Computed values

Compound & Symmetry & System & Method & Remark & Result & observed \\
\hline
wurtzite ZnO & P63mc & - & SevenNet-0 (machine-learned potential) & - & polycrystalline shear modulus in the Voigt-Reuss-Hill approximation 38.38 GPa; Young's modulus (Voigt–Reuss–Hill average) 105.1 GPa; elastic constant C11 186.4 GPa; elastic constant C12 115.7 GPa; elastic constant C13 98.31 GPa; elastic constant C33 208.5 GPa & shear modulus = 46.3 GPa (zincite, single crystal, 298 K, constant electric field), Young's modulus = 127 GPa (ceramic, 298 K, extrapolated to zero porosity), C11 = 206 GPa (wurtzite, 298 K), C12 = 121.1 GPa (single crystal), C13 = 105.1 GPa (single crystal, 300 K), C33 = 211 GPa \\
NbTaC2 & P4/mmm, No. 123 & - & PET-MAD-S 1.6 (machine-learned potential) & - & polycrystalline shear modulus in the Voigt-Reuss-Hill approximation 134.1 GPa; Young's modulus (Voigt–Reuss–Hill average) 337.8 GPa; elastic constant C11 401.8 GPa; elastic constant C12 231.8 GPa; elastic constant C13 67.74 GPa; elastic constant C33 574.8 GPa & - \\
Al4PN3 & P-43m & - & PBE+D3(BJ) & doubtful & polycrystalline shear modulus in the Voigt-Reuss-Hill approximation 76.98 GPa; Young's modulus (Voigt–Reuss–Hill average) 197.7 GPa; elastic constant C11 219.5 GPa; elastic constant C12 118.9 GPa; elastic constant C44 102.4 GPa; ν (Hill average) 0.284 & - \\
HfSiO4 & P2 & - & DFT (PBEsol) & - & polycrystalline shear modulus in the Voigt-Reuss-Hill approximation 19.63 GPa; Young's modulus (Voigt–Reuss–Hill average) 50.68 GPa; ν (Hill average) 0.291; isotropic aggregate V_P 3.708 km/s; transverse acoustic velocity v_T in polycrystalline form 2.013 km/s & HfSiO4 (I41/amd): Young's modulus = 297 GPa (powder, nanoindentation) \\
Hg2SeTe & P-4m2, No. 115 & - & DFT (PBEsol) & doubtful & polycrystalline shear modulus in the Voigt-Reuss-Hill approximation 12.47 GPa; Young's modulus (Voigt–Reuss–Hill average) 34.31 GPa; elastic constant C11 68.44 GPa; elastic constant C12 30.11 GPa; elastic constant C13 40.81 GPa; elastic constant C33 55.68 GPa & - \\
cubic perovskite lead titanate & - & - & PW91 & - & polycrystalline shear modulus in the Voigt-Reuss-Hill approximation 94.62 GPa; Young's modulus (Voigt–Reuss–Hill average) 241.4 GPa; elastic constant C11 297.5 GPa; elastic constant C12 120.3 GPa; elastic constant C44 98.88 GPa & C11 = 234 GPa (cubic paraelectric, 783 K), C44 = 62 GPa (cubic paraelectric, 783 K); PbTiO3 (P4mm): Young's modulus = 81 GPa (298 K) \\
wurtzite gallium nitride & P63mc, No. 186 & - & GFN1-xTB (tight binding) & - & polycrystalline shear modulus in the Voigt-Reuss-Hill approximation 52.93 GPa; Young's modulus (Voigt–Reuss–Hill average) 134.5 GPa; elastic constant C11 175.8 GPa; elastic constant C12 64.69 GPa; elastic constant C13 49.40 GPa; elastic constant C33 201.1 GPa & shear modulus = 120 GPa (isotropic average), Young's modulus = 287 GPa (wurtzite), C11 = 390 GPa (wurtzite, single crystal, bulk), C12 = 145 GPa (wurtzite), C13 = 106 GPa (wurtzite, single crystal, bulk), C33 = 400 GPa (298 K) \\
NbIr6Ge6 & P6/mmm, No. 191 & - & MACE-MPA-0 (machine-learned potential) & - & polycrystalline shear modulus in the Voigt-Reuss-Hill approximation 53.95 GPa; Young's modulus (Voigt–Reuss–Hill average) 150.3 GPa; elastic constant C11 342.8 GPa; elastic constant C12 186.8 GPa; elastic constant C13 160.1 GPa; elastic constant C33 419.6 GPa & - \\
Co4Ni3Cu & Pmmm & - & PET-OMat-S (machine-learned potential) & - & polycrystalline shear modulus in the Voigt-Reuss-Hill approximation 83.74 GPa; Young's modulus (Voigt–Reuss–Hill average) 218.9 GPa & - \\
Ba2FeSnO6 & Pmmm & - & PET-OMat-S (machine-learned potential) & doubtful & polycrystalline shear modulus in the Voigt-Reuss-Hill approximation 79.23 GPa; Young's modulus (Voigt–Reuss–Hill average) 195.0 GPa; ΔE relative to P4/mmm 0.17 meV per atom; ν (Hill average) 0.231; isotropic aggregate V_P 5.911 km/s; transverse acoustic velocity v_T in polycrystalline form 3.497 km/s & - \\
ScNbInC & P-6m2, No. 187 & - & PET-OMat-S (machine-learned potential) & - & polycrystalline shear modulus in the Voigt-Reuss-Hill approximation 69.32 GPa; Young's modulus (Voigt–Reuss–Hill average) 171.0 GPa; elastic constant C11 218.9 GPa; elastic constant C12 69.51 GPa; elastic constant C13 44.95 GPa; elastic constant C33 208.0 GPa & - \\
B3 magnesium oxide & - & - & SevenNet-0+D3(BJ) (machine-learned potential) & - & polycrystalline shear modulus in the Voigt-Reuss-Hill approximation 46.71 GPa; Young's modulus (Voigt–Reuss–Hill average) 124.5 GPa; elastic constant C11 153.3 GPa; elastic constant C12 109.3 GPa; elastic constant C44 76.88 GPa & MgO (Fm-3m): Young's modulus = 310 GPa (ceramic, 298 K); MgO (rock salt, Fm-3m): shear modulus = 130.3 GPa (single crystal, 300 K, Brillouin light scattering with XRD) \\
MgHgS2 & P-4m2, No. 115 & fixed CdHgS2 cell & PET-OMat-S (machine-learned potential) & - & polycrystalline shear modulus in the Voigt-Reuss-Hill approximation 18.43 GPa; Young's modulus (Voigt–Reuss–Hill average) 47.85 GPa; elastic constant C11 69.35 GPa; elastic constant C12 18.06 GPa; elastic constant C13 31.82 GPa; elastic constant C33 53.33 GPa & - \\
GaY2BSb4 & Pm, No. 6 & - & PET-MAD-S 1.6 (machine-learned potential) & - & polycrystalline shear modulus in the Voigt-Reuss-Hill approximation 34.08 GPa; Young's modulus (Voigt–Reuss–Hill average) 84.50 GPa; ν (Hill average) 0.240; isotropic aggregate V_P 4.191 km/s; transverse acoustic velocity v_T in polycrystalline form 2.452 km/s; Debye temperature Θ_D from the average sound velocity 268.9 K & - \\
Zn4Te2SSe & P1, No. 1 & - & Stillinger-Weber (force field) & - & polycrystalline shear modulus in the Voigt-Reuss-Hill approximation 32.78 GPa; Young's modulus (Voigt–Reuss–Hill average) 86.76 GPa; maximum zone-centre vibrational frequency of the computational cell 415.3 cm⁻¹; energy relative to the Amm2 ordering -1.570 meV per atom; ν (Hill average) 0.323; isotropic aggregate V_P 4.902 km/s & - \\
Janus SnSSe & P3m1 & - & optB88-vdW & - & polycrystalline shear modulus in the Voigt-Reuss-Hill approximation 19.06 GPa; Young's modulus (Voigt–Reuss–Hill average) 48.24 GPa; elastic constant C11 102.5 GPa; elastic constant C12 29.05 GPa; elastic constant C13 17.77 GPa & - \\
FeSi & Pm-3m & - & SevenNet-l3i5 (machine-learned potential) & - & polycrystalline shear modulus in the Voigt-Reuss-Hill approximation 49.73 GPa; Young's modulus (Voigt–Reuss–Hill average) 139.1 GPa; ΔE relative to P213 63.48 meV per atom & FeSi (P213): shear modulus = 116.5 GPa (ultrasonic interferometry with synchrotron X-rays), Young's modulus = 312 GPa (polycrystal, 273 K, flexural resonance) \\
ZrCu2Cd & Fm-3m, No. 225 & - & MACE-MPA-0 (machine-learned potential) & - & polycrystalline shear modulus in the Voigt-Reuss-Hill approximation 50.45 GPa; Young's modulus (Voigt–Reuss–Hill average) 131.7 GPa; elastic constant C11 150.3 GPa; elastic constant C12 94.12 GPa; elastic constant C44 74.66 GPa; ν (Hill average) 0.305 & - \\
calcium hexaboride & Pm-3m, No. 221 & - & DFT (r2SCAN) & - & polycrystalline shear modulus in the Voigt-Reuss-Hill approximation 92.05 GPa; Young's modulus (Voigt–Reuss–Hill average) 230.5 GPa; elastic constant C11 451.6 GPa; elastic constant C12 6.43 GPa; elastic constant C44 46.05 GPa; ν (Hill average) 0.252 & Young's modulus = 452 GPa (CaB6 type) \\
CrFeN2 & P-4m2, No. 115 & - & PET-OMat-S (machine-learned potential) & - & polycrystalline shear modulus in the Voigt-Reuss-Hill approximation 44.29 GPa; Young's modulus (Voigt–Reuss–Hill average) 123.7 GPa; elastic constant C11 269.7 GPa; elastic constant C12 159.5 GPa; elastic constant C13 174.4 GPa; elastic constant C33 230.5 GPa & - \\
HgCd2SSe2 & Imm2, No. 44 & - & PET-OMat-S (machine-learned potential) & - & polycrystalline shear modulus in the Voigt-Reuss-Hill approximation 14.85 GPa; Young's modulus (Voigt–Reuss–Hill average) 40.18 GPa; ν (Hill average) 0.353; isotropic aggregate V_P 3.332 km/s; transverse acoustic velocity v_T in polycrystalline form 1.587 km/s; Debye temperature Θ_D from the average sound velocity 173.2 K & - \\
Ni4GeSi3 & P21, No. 4 & - & SevenNet-l3i5 (machine-learned potential) & - & polycrystalline shear modulus in the Voigt-Reuss-Hill approximation 27.54 GPa; Young's modulus (Voigt–Reuss–Hill average) 78.36 GPa & - \\
HfVO4 & P21, No. 4 & - & PET-OMat-S (machine-learned potential) & - & polycrystalline shear modulus in the Voigt-Reuss-Hill approximation 84.80 GPa; Young's modulus (Voigt–Reuss–Hill average) 222.7 GPa; ν (Hill average) 0.313; isotropic aggregate V_P 6.641 km/s; transverse acoustic velocity v_T in polycrystalline form 3.465 km/s; Debye temperature Θ_D from the average sound velocity 511.4 K & - \\
Hg3P2 & Pn-3m & - & MACE-MPA-0 (machine-learned potential) & - & polycrystalline shear modulus in the Voigt-Reuss-Hill approximation 12.39 GPa; Young's modulus (Voigt–Reuss–Hill average) 34.27 GPa; elastic constant C11 65.98 GPa; elastic constant C12 40.04 GPa; elastic constant C44 12.02 GPa; ν (Hill average) 0.383 & - \\
HfSn2SiO8 & C2/m & - & MACE-MPA-0 (machine-learned potential) & - & polycrystalline shear modulus in the Voigt-Reuss-Hill approximation 102.8 GPa; Young's modulus (Voigt–Reuss–Hill average) 262.2 GPa; ν (Hill average) 0.276; isotropic aggregate V_P 6.890 km/s; transverse acoustic velocity v_T in polycrystalline form 3.835 km/s; Debye temperature Θ_D from the average sound velocity 566.1 K & - \\
In2PAs & F-43m, No. 216 & - & GFN1-xTB (tight binding) & - & polycrystalline shear modulus in the Voigt-Reuss-Hill approximation 17.98 GPa; Young's modulus (Voigt–Reuss–Hill average) 49.03 GPa; maximum zone-centre vibrational frequency of the computational cell 325.9 cm⁻¹; energy relative to the R3m ordering 0.052 meV per atom; ν (Hill average) 0.363; theoretical Vickers hardness (H_v, empirical model) 2.716 GPa & - \\
YScIn2N4 & P-1 & - & SevenNet-l3i5 (machine-learned potential) & - & polycrystalline shear modulus in the Voigt-Reuss-Hill approximation 84.93 GPa; Young's modulus (Voigt–Reuss–Hill average) 217.3 GPa; maximum zone-centre vibrational frequency of the computational cell 552.5 cm⁻¹; energy relative to the C2/m ordering 21.94 meV per atom; ν (Hill average) 0.279; isotropic aggregate V_P 6.465 km/s & - \\
tin nitride & P31c, No. 159 & - & DFT (PBE) & - & polycrystalline shear modulus in the Voigt-Reuss-Hill approximation 44.19 GPa; Young's modulus (Voigt–Reuss–Hill average) 117.0 GPa; elastic constant C11 171.4 GPa; elastic constant C12 82.95 GPa; elastic constant C13 76.63 GPa & Sn3N4 (γ, spinel, Fd-3m): shear modulus = 64 GPa (nanoindentation) \\
B4SbAs2P & P-42m, No. 111 & - & PET-OMat-S (machine-learned potential) & - & polycrystalline shear modulus in the Voigt-Reuss-Hill approximation 108.4 GPa; Young's modulus (Voigt–Reuss–Hill average) 251.0 GPa; elastic constant C11 239.2 GPa; elastic constant C12 64.09 GPa; elastic constant C13 63.39 GPa; elastic constant C33 239.6 GPa & - \\
In2B2AsSb3 & Pmm2, No. 25 & - & PET-OMat-S (machine-learned potential) & doubtful: it relaxed to a cell whose proportions differ from the given one's by over 8% & polycrystalline shear modulus in the Voigt-Reuss-Hill approximation 12.87 GPa; Young's modulus (Voigt–Reuss–Hill average) 35.67 GPa; ν (Hill average) 0.386; theoretical Vickers hardness (H_v, empirical model) 1.943 GPa; isotropic aggregate V_P 3.465 km/s; transverse acoustic velocity v_T in polycrystalline form 1.494 km/s & - \\
2H-germanium & - & - & PET-MAD-S 1.6 (machine-learned potential) & - & polycrystalline shear modulus in the Voigt-Reuss-Hill approximation 38.00 GPa; Young's modulus (Voigt–Reuss–Hill average) 94.03 GPa; elastic constant C11 114.7 GPa; elastic constant C12 38.61 GPa; elastic constant C13 22.78 GPa; elastic constant C33 139.3 GPa & Ge (Fd-3m): shear modulus = 54.5 GPa (isotropic aggregate from single-crystal data), Young's modulus = 132 GPa \\
Sn4S7Se & Pm & - & PET-OMAD-S+D3(BJ) (machine-learned potential) & - & polycrystalline shear modulus in the Voigt-Reuss-Hill approximation 26.61 GPa; Young's modulus (Voigt–Reuss–Hill average) 66.39 GPa; ν (Hill average) 0.247 & - \\